First-principles data

We ran r2SCAN+D3 on GdPt2 (space group Fd-3m) and found that its site-resolved spin magnetic moment of Gd is 7.10 μ_B. When calcium stannate (space group Pnma) is calculated with PBE, the bulk modulus K is 143 GPa. Experimentally, CaSnO3 (Pnma) has a bulk modulus of 163 GPa (GdFeO3-type perovskite, isothermal, from high-pressure compression). When Li2SO4·H2O (space group P2_1) is calculated with B3LYP (remark: of the electrons alone, at long wavelengths), the refractive index n is 1.46 and the double refraction is 0.0263. In the lab, it shows a refractive index of 1.4615 (monoclinic, at 589 nm, least principal value) and a size of the birefringence of 0.025 (single crystal, at 532 nm). We ran optB86b-vdW on C15 NbCr2 and found that its formation energy is -0.03 eV atom⁻¹. Experimentally, it has a formation enthalpy of -5 kcal/mol, or -0.0723 eV/atom (298 K). When NaAl11O17 (space group P63/mmc) is calculated with optB88-vdW, the shear modulus of a randomly oriented polycrystal is 69.3 GPa, the polycrystalline Young's modulus E is 181 GPa, the aggregate Poisson's ratio is 0.306, the elastic tensor component C11 is 324 GPa, the elastic tensor component C12 is 126 GPa and the elastic tensor component C13 is 65.2 GPa. Measurements on it find a Young's modulus of 210 GPa (beta alumina, ceramic, nominal composition), a Poisson's ratio of 0.25 (beta alumina, ceramic, nominal composition), a C11 of 351 GPa (beta alumina, single crystal, optical interferometry) and a C12 of 143 GPa (beta alumina, single crystal, inelastic neutron scattering). We ran mBJ on RbCuZrSe3 (space group Cmcm) (geometry optimized at the r²SCAN+rVV10 level) and found that its calculated Eg is 0.56 eV. Experimentally, it has a band gap of 0.95 eV (diffuse reflectance). When CdSiP2 (space group I-42d) is calculated with vdW-DF3-opt2, the shear modulus of a randomly oriented polycrystal is 39.1 GPa, the polycrystalline Young's modulus E is 101 GPa, the aggregate Poisson's ratio is 0.288, the elastic tensor component C11 is 119 GPa, the elastic tensor component C12 is 57.8 GPa and the elastic tensor component C13 is 63.7 GPa. We ran r2SCANh on cubic cesium tin chloride (space group Pm-3m) and found that its calculated Eg is 1.35 eV. Experiment gives it an optical gap of 2.83 eV (at room temperature, by diffuse reflectance, on a powder).